We ran PBE on SnSi5C6 (Cm) and found that its cell volume per atom is 11.3 Å^3/atom. When Nb2O5 (niobia) (Pmmn) is calculated with r2SCAN, the cell volume per atom is 14.0 Å^3/atom. Experimentally, Nb2O5 (C2/c) has a volume of 11.91 Å³/atom (diffraction). We ran r2SCAN on ScAlSi2O7 (C2) and found that its cell volume per atom is 10.4 Å^3/atom. We ran PBEsol on Ga3SbAs2 (P3m1) and found that its cell volume per atom is 24.9 Å^3/atom.